Q: What does MACE-MPA-0 (machine-learned potential) give for NiPtCoFe (No. 47) (at 6 GPa)?
A: The mean atomic volume is 12.3 Å³/atom.

Q: What does SevenNet-l3i5 (machine-learned potential) give for HgCdK₂Cl₆ (No. 123) (at 3 GPa)?
A: The mean atomic volume is 27.3 Å³/atom.

Q: What does PET-OMAD-S (machine-learned potential) give for GaP (gallium phosphide)?
A: The mean atomic volume is 20.1 Å³/atom.
Measurements on it find a volume of 20.24 Å³/atom (diffraction).

Q: What does GGA-PBE give for In2F (P-3m1)?
A: The mean atomic volume is 21.8 Å³/atom.